Simulation summary

Formula & Symmetry & Method & Remark & Magnetic moment [Bohr magnetons per atom] & experiment \\
\hline
PtCaSr & Pnma & HSE06 & - & 0.00 & - \\
SnNb$_4$HfC$_4$ & R3m & PBEsol & - & 0.00 & - \\
Al$_2$LuB$_6$ & P6/mmm & r2SCAN & - & 0.00 & - \\
Al$_3$Au$_3$Os$_2$ & P4/mmm & r2SCAN & - & 0.00 & - \\
InCl$_3$ & C2/m & optB86b-vdW & - & 0.00 & - \\
Pt4Hg2Si & P4/mmm & r2SCAN & - & 0.00 & - \\
Ir$_3$RuB & R3m & r2SCAN & - & 0.00 & - \\
InHgSbTe & Pmm2 & r2SCAN+rVV10 & - & 0.00 & - \\
CdAu$_2$La & Fm-3m & PBE & - & 0.00 & - \\
NaBaBN2 & Aem2 & r2SCAN & - & 0.00 & - \\
SrCuGe3 & I4mm & r2SCAN & - & 0.00 & - \\
PtLi$_2$Si & P6$_3$/mmc & r2SCAN & - & 0.00 & - \\
Ba3Ga2Ge4O14 & P321 & r2SCAN & - & 0.00 & - \\
HgTe$_2$O$_5$ & P-1 & r2SCAN+rVV10 & - & 0.00 & - \\
PtPdLi$_4$ & P6/mmm & PBE & - & 0.00 & - \\
HgIF & Pmmn & r2SCAN+D4 & - & 0.00 & - \\
alpha-W$_2$C & P-3m1 & r2SCAN & - & 0.00 & - \\
alpha-ZrNI & Pmmn & rev-vdW-DF2 & - & 0.00 & - \\
BaNbTe3 & P63/mmc & vdW-DF3-opt2 & - & 0.00 & - \\
ScSbS$_3$ & Pnma & r2SCAN & - & 0.00 & - \\
BaB$_2$C$_5$ & C2 & r2SCAN & - & 0.00 & - \\
Tl$_2$PoO$_3$ & Pnma & r2SCAN+rVV10 & - & 0.00 & - \\
KVWO6 & P41 & r2SCAN & - & 0.00 & - \\
NbLuN$_2$ & P6$_3$/mmc & r2SCAN & - & 0.00 & - \\
ZrZnGa & Cmmm & r2SCAN & - & 0.00 & - \\
SnMgLi$_2$Te$_4$ & Pmn2$_1$ & r2SCAN+rVV10 & - & 0.00 & - \\
Sn$_4$La$_2$Li & Amm2 & r2SCAN & - & 0.00 & - \\
TaSeS & P63mc & PBEsol & - & 0.00 & - \\
ZnGaSiN3 & Cc & HSE06 & - & 0.00 & - \\
NiGdO$_3$ & R-3c & r2SCAN & the magnetic order is undecided & 1.60 & NiGdO3 (Pnma): saturation moment per atom = 1.5 μB (powder, in a saturating field, 2 K, magnetization to 14 T) \\
RhNiCa$_2$H$_6$ & Fm-3m & r2SCAN & - & 0.00 & - \\
K$_3$H & Cmcm & r2SCAN+rVV10 & - & 0.00 & - \\